DFT results

At the DFT-PBEsol level, Ca4Cl5F3 [P-43m, no. 215] shows an average electronic part of the relative permittivity of 2.917, an isotropically averaged refractive index n(λ → ∞) of 1.708 and a ne − no of 0.000.

At the PBEsol+D3(BJ) level, an ultrathin sheet of In6TeSSe4 [Cm, no. 8] (2 ML) (remark: doubtful) shows an ionization potential of 5.20 eV.

At the HSE06+D3(BJ) level, hexagonal gadolinia [P-3m1, no. 164] shows a magnetic moment per atom of 2.80 μ_B/atom.

According to MACE-MPA-0 (machine-learned potential), Zr3WCoRuSi3 [Pm, no. 6] has a Hill-averaged shear modulus GH of 88.33 GPa, a VRH Young's modulus of 228.9 GPa, a highest Γ-point phonon frequency of the simulation cell of 370.0 1/cm and a mixing energy relative to Zr3WRu2Si3 and Zr3WCo2Si3 in the Amm2 structure of -0.858 meV per atom.

At the DFT-PBE level, Pb6SeS5 [C2/m] shows a lowest q = 0 optical phonon frequency ν_opt (minus sign if imaginary) of 26.85 1/cm.

According to DFT (LDA), ordered ZnS0.2Se0.8 [Cm, no. 8] has a calculated widest gap in the density of states around EF of 0.949 eV and a calculated energy gap between occupied and unoccupied states of 0.949 eV. Measurements on ZnS0.2Se0.8 (P63mc) find a band gap of 2.84 eV (nanostructure, UV-vis absorption edge).

According to WC, the phenacite-type germanium(IV) nitride(0001) surface (film thickness 7.8 Å) has an ionization potential of 5.97 eV.

According to PET-MAD-S 1.6 (machine-learned potential), Sb substituting for Te in α-GeTe [R3m] (under +1% of biaxial strain in the (0001) plane, 1 in 16) has a substitution energy of 0.56 eV.